compound & space group & method & remark & result & experiment \\
\hline
Ag$_{3}$Pt & No. 12 & PBEsol & - & E$_{f}$ 0.0 eV/atom & - \\
AuCa$_{2}$P & No. 160 & r2SCAN & doubtful & hole effective mass (harmonic mean over directions) 1.154 m_e & - \\
Al$_{2}$N$_{4}$SiZn & No. 121 & PET-MAD-S 1.6 (machine-learned potential) & - & V/N 10 A^3/atom & - \\
AgBa$_{2}$Br$_{6}$K & No. 146 & PBEsol & - & Voigt–Reuss–Hill shear modulus 4.26 GPa; E$_{VRH}$ 11.89 GPa; second-order elastic constant C$_{11}$ 28.30 GPa; second-order elastic constant C$_{12}$ 20.30 GPa; second-order elastic constant C$_{13}$ 16.12 GPa & - \\
LaVO$_{4}$ (lanthanum orthovanadate) & No. 50 & r2SCAN & without LO-TO splitting & ω$_{max}$(Γ) 821 1/cm & LaVO4 (monoclinic monazite, P21/c): highest zone-centre phonon 874.1 cm⁻¹ (powder, 300 K, Raman spectroscopy) \\
CMoNNb & No. 187 & HSE06 & - & calculated band gap E$_{g}$ 0.0 eV & - \\
AuPS2 & Cm & PET-MAD-S 1.6+D3(BJ) (machine-learned potential) & - & bulk modulus B 35 GPa & - \\
Cl$_{6}$GeK$_{2}$Sr & No. 146 & HSE06 & doubtful & m$_{e}$* 0.94 m_e & - \\
GaMgPt$_{2}$ & No. 123 & r2SCAN & - & near-Fermi-level density of states (DOS, window half-width ≈ 0.2 eV) 0.266 states/eV per atom; Voigt–Reuss–Hill shear modulus 58.45 GPa; E$_{VRH}$ 156.3 GPa; second-order elastic constant C$_{11}$ 236.8 GPa; second-order elastic constant C$_{12}$ 95.41 GPa; second-order elastic constant C$_{13}$ 141.6 GPa & - \\
Ag$_{3}$F$_{7}$Hf & No. 8 & r2SCAN+D3(BJ)+SOC & - & m$_{e}$* 0.65 m_e & - \\
Y3RhZn2 & P4/mmm & PBEsol & - & electron-phonon resistivity at 300 K 33 uOhm cm & - \\
CdNa$_{2}$Se$_{4}$Si & No. 121 & N12 & without LO-TO splitting & ω$_{max}$(Γ) 406 1/cm & - \\